Crystal	Symmetry	System	Functional	Remark	Result	experiment
Be1 Ca1 F4	I41/a	-	r²SCAN+U, at the ground state's structure	-	estimated depth of the Eu²⁺ 5d level below the conduction band minimum 1.11 eV	-
Bi1 Cd1 I1 O2	Amm2	-	r²SCAN+D4	-	net spin moment 0.00 Bohr magnetons per atom	-
Ca1 Eu4 N3	R3m	-	r2SCAN	the magnetic order is undecided	net spin moment 0.00 Bohr magnetons per atom	-
RbPaF6	P-31c	-	r2SCAN	-	mass per unit volume 4.10 g/cc; energy above the convex hull of competing phases 33 meV atom⁻¹; atomization energy per atom 5.38 eV per atom	-
Ac1 Al1 F6	R-3	-	G0W0 with the Bethe-Salpeter equation (from r²SCAN)	-	calculated optical energy gap from BSE on top of G0W0 11.33 eV; lowest direct exciton energy (G0W0+BSE) 11.33 eV; calculated excitonic binding energy entering the optical bandgap 1.11 eV	-
Pd3 Rh1 Zn4	Im-3m	-	r2SCAN	-	volume per atom 13.7 Å³/atom	-
Cl1 La1 S1	Pnma	-	PBE	-	volume per atom 24.2 Å³/atom	Cl1 La1 S1 (Pbcm): volume 28.01 Å³/atom (diffraction)
LuIr2B2	Fddd	-	PBEsol, quasi-harmonic to first order	-	direction-averaged linear CTE at 300 K from PBEsol 6.3 10⁻⁶/K; average Grüneisen parameter at 300 K (PBEsol) 1.59; isochoric thermal pressure coefficient at 300 K calculated with the PBEsol functional 3.90 MPa/K; a-axis thermal expansion coefficient at 300 K (PBEsol) 38.5 10⁻⁶/K; axial thermal expansivity in the b direction at 300 K from DFT-PBEsol 1.7 10⁻⁶/K; PBEsol thermal expansion coefficient of lattice parameter c at T = 300 K -21.4 10⁻⁶/K	-
B4 Os2 Re5	R-3m	-	r2SCAN	-	net spin moment 0.00 Bohr magnetons per atom	-
Fe1 H2 Mn1 O4	Fdd2	element: Fe	PBEsol+U+V (U and V by linear response)	-	PBEsol+U+V max. site moment 3.87 μ_B	-
Bi1 I1 Lu2 O4	P4mm	-	optB86b-vdW	-	calculated Eg 1.73 eV	-
Li1 S2 Y1	R-3m	-	r²SCANh	-	calculated smallest direct gap 4.04 eV; mass per unit volume 3.26 g/cc; energy above the convex hull of competing phases -50 meV atom⁻¹	-
SBr4Cl2	P1	-	r²SCAN+rVV10	-	net spin moment 0.00 Bohr magnetons per atom	-
Fe2 Mo1 O4	Imma	-	r²SCAN+U	-	heat of formation -1.72 eV per atom	-
Cl7 Cs1 Ti2	P2/c	-	r2SCAN	-	largest atomic magnetic moment 0.77 μ_B; μ_0M_s 0.00 T; energy by which FM order is favored over the best competing order -2 meV per magnetic atom	-
Cs2 O3 Zr1	Cmcm	-	r2SCAN	-	volume per atom 21.8 Å³/atom	-
As1 Cr1 Te3	C2/m	-	r²SCAN+rVV10	-	largest atomic magnetic moment 3.21 μ_B; μ_0M_s 0.00 T; energy by which FM order is favored over the best competing order -2.3 meV per magnetic atom	-
Cs1 O1 Rb1	P21/c	-	r²SCAN+rVV10	-	volume per atom 26.2 Å³/atom	-
Mg1 Mn1 O6 Si2	C2/c	-	r²SCAN+U	-	volume per atom 10.9 Å³/atom	-
Cd1 Ni1 O6 Te1	P-31c	element: Li	r²SCAN+U	-	avg. E_bind of interstitial Li 3.77 eV per atom; average open-circuit voltage (OCV) for Li insertion 3.77 V; volume expansion upon Li insertion 8.5 %; number of Li atoms inserted per formula unit 1; energy above competing phases after full Li insertion 28 meV atom⁻¹	-
Ag1 Cs2 F6 Ni1	Cmmm	-	r²SCAN+U	-	largest atomic magnetic moment 1.68 μ_B; μ_0M_s 0.00 T; energy by which FM order is favored over the best competing order -84 meV per magnetic atom	-
Cs3Fe2Cl9	P-3m1	-	r²SCAN+U+rVV10	-	volume per atom 27.5 Å³/atom	Cs3Fe2Cl9 (P63/mmc): volume 28.79 Å³/atom (diffraction)
As2 Ge2 Te10 W5	P-6m2	-	r²SCAN+rVV10	-	net spin moment 0.00 Bohr magnetons per atom	-
TaMoC2	R-3m	-	r2SCAN	-	bulk elastic modulus 341 GPa	-
Tl2LaBr5	Pbam	-	PBE	-	mass per unit volume 5.26 g/cc; energy above the convex hull of competing phases 12 meV atom⁻¹; atomization energy per atom 3.33 eV per atom	Tl2LaBr5 (Pnma): density 5.9 g/cm³ (single crystal, 5% Ce-doped)
Ca1 Cl3 Cs1	P63/mmc	-	r²SCAN+rVV10	-	volume per atom 31.6 Å³/atom	-
Au1 Cl2 Li1	P6222	-	HSE06	-	volume per atom 31.4 Å³/atom	-
LiCu3Si	P4/nmm	-	r2SCAN	-	mass per unit volume 6.49 g/cc; energy above the convex hull of competing phases 27 meV atom⁻¹; atomization energy per atom 3.74 eV per atom; electronic DOS g(EF) 0.26 per eV per atom	-
In2 P3 Rb1 Zn1	P3m1	-	HSE06	-	calculated smallest direct gap 1.55 eV	-
Ba1 Bi1 Cs1	P-62m	-	r2SCAN	-	mass per unit volume 5.30 g/cc; energy above the convex hull of competing phases 88 meV atom⁻¹; atomization energy per atom 2.50 eV per atom	-
Bi9 Cd7 La2 Sn2	Cm	spin-unpolarized	r2SCAN	-	mass per unit volume 7.72 g/cc; atomization energy per atom 2.30 eV per atom; electronic DOS g(EF) 0.395 per eV per atom	-
Be5 Mg1 P4	P2/m	-	r2SCAN	-	net spin moment 0.00 Bohr magnetons per atom	-